Calculated properties

HfNiCuIn (F-43m); DFT-r2SCAN; density of states within about 0.2 eV of the Fermi level: 0.391 states/eV per atom; mean Fermi velocity: 4.619 10⁵ m/s; shear modulus (Hill average): 60.84 GPa; Young's modulus (Hill average): 160.9 GPa; elastic constant C11: 198.0 GPa; elastic constant C12: 127.0 GPa
MgCdZn2Te4 (R3m); DFT-PBEsol; bulk modulus: 43 GPa
Na2HgS2 (I4/mmm); DFT-HSE06; formation energy: -0.84 eV per atom
AgCuGa2 (I-4m2); SCAN (remark: doubtful: it includes the strain energy of another functional's geometry); formation energy: 0.06 eV per atom
ordered In0.5Ga0.5P0.5As0.5 (R3m), -1.5% biaxial strain in the (0001) plane; DFT-PBEsol (remark: doubtful: the gap is so narrow that the bands may be crossed or inverted); computed band gap: 0.02 eV
orthorhombic BaSi2 (Pnma), +0.5% uniaxial strain along [001]; DFT-PBEsol (remark: without LO-TO splitting); highest zone-center phonon frequency: 486 cm⁻¹ [measured: BaSi2 (orthorhombic, Pnma): highest zone-centre phonon 486 cm⁻¹ (film, Raman microscopy)]
Hf3S2SeTe3 (R3), -3% biaxial strain in the (0001) plane, other dimensions held; r2SCAN+D3(BJ); lowest optical phonon at the zone centre (negative if imaginary): 67.97 cm⁻¹
HgGaBr4 (P-1), at 4.5 GPa; HSE06+D3(BJ); volume: 25.4 Å³ per atom
SrMgIn2Zn2 (P-3m1), on the lattice of SrMgAg2Zn2; HSE03; computed band gap: 0.00 eV
GeSi5C2 (Amm2); DFT-PBEsol (remark: without LO-TO splitting); highest zone-center phonon frequency: 643 cm⁻¹
Co2NiMgN (P4/mmm); DFT-PBEsol; volume: 10.4 Å³ per atom
ordered Mg0.25Cd0.25Zn0.5Se (Amm2); MACE-MPA-0 (machine-learned potential); shear modulus (Hill average): 18.90 GPa; Young's modulus (Hill average): 50.14 GPa; Poisson's ratio (Hill average): 0.327; longitudinal speed of sound in a polycrystal: 3.979 km/s; transverse speed of sound in a polycrystal: 2.018 km/s; elastic Debye temperature: 227.0 K
Ba3Rh6Zn2Cd (C2/m); MS-PBEl; density of states within about 0.4 eV of the Fermi level: 0.723 states/eV per atom
MgScCu (Cmcm); r2SCAN+SOC; volume: 18.2 Å³ per atom
Cs2ZrCl6 (caesium zirconium chloride) (P-3m1), +0.5% uniaxial strain along [1-100]; HSE12+SOC (remark: without LO-TO splitting); highest zone-center phonon frequency: 323 cm⁻¹
CdCuSb2 (Amm2); PET-OMat-S (machine-learned potential); lowest optical phonon at the zone centre (negative if imaginary): 62.40 cm⁻¹
TiAl3-type TaPd3, +3.6% uniaxial strain along [100]; r2SCAN+SOC; volume: 15.3 Å³ per atom [measured: unstrained TaPd3 (I4/mmm): volume 15.01 Å³/atom (diffraction)]
NbW4TiC6 (P-6m2); DFT-r2SCAN; density: 12.34 g/cm³; mean distance to the nearest neighbour: 2.191 Å; lattice constant a: 2.947 Å; lattice constant c: 16.97 Å; mean distance from the Ti site to its 6 nearest neighbours: 2.234 Å
Pb3S2Se (P4/mmm); DFT-PBEsol; bulk modulus: 57 GPa
MgGeN2 (magnesium germanium nitride) (P3m1); DFT (LDA); lowest optical phonon at the zone centre (negative if imaginary): 157.6 cm⁻¹
TaReS3Se (P3m1); SCAN+rVV10; density of states within about 0.2 eV of the Fermi level: 0.630 states/eV per atom
CsCaAt3 (P63/mmc); DFT-PBEsol; volume: 47.5 Å³ per atom
PtCu3 (R-3m), on the lattice of PtNi3; HSE12s; computed band gap: 0.00 eV [measured: unstrained PtCu3 (disordered fcc (A1), Fm-3m): band gap 0 eV (metallic, no gap)]
MoCuAl (Imma); DFT-PBEsol; formation energy: -0.17 eV per atom
Sb4Se3 (R-3m), -1% uniaxial strain along [1-100]; rVV10; energy relative to the unstrained cell: 0.523 meV/atom; uniaxial stress, positive in tension: -0.543 GPa
TaSi2 (tantalum disilicide) (Cmcm); PET-OMat-S (machine-learned potential); lowest optical phonon at the zone centre (negative if imaginary): 69.75 cm⁻¹
L1₁-ordered PtCu, +4.5% biaxial strain in the (11-20) plane; HSE03; volume: 14.7 Å³ per atom
Pb2CdSn2S5 (R-3m), +1.5% biaxial strain in the (0001) plane, other dimensions held; DFT-r2SCAN; mean distance to the nearest neighbour: 2.914 Å; shortest distance from Sn to its first shell of neighbours: 2.929 Å; longest distance from Sn to its first shell of neighbours: 2.942 Å
MgHg3S4 (P3m1), +2.25% shear strain between [1-100] and [0001]; DFT-r2SCAN (remark: without LO-TO splitting); highest zone-center phonon frequency: 347 cm⁻¹
Cs2ScBiTe4 (P2/m); DFT-r2SCAN; density: 5.488 g/cm³; mean distance to the nearest neighbour: 3.220 Å; lattice constant a: 7.843 Å; lattice constant b: 4.484 Å; lattice constant c: 9.222 Å; β of the conventional cell: 106.1 °
Pb4SnTe5 (R-3m); GFN1-xTB (tight binding) (remark: without LO-TO splitting); highest zone-center phonon frequency: 192 cm⁻¹
Al2Ge (P63/mmc); DFT-PBEsol; density of states within about 0.2 eV of the Fermi level: 0.254 states/eV per atom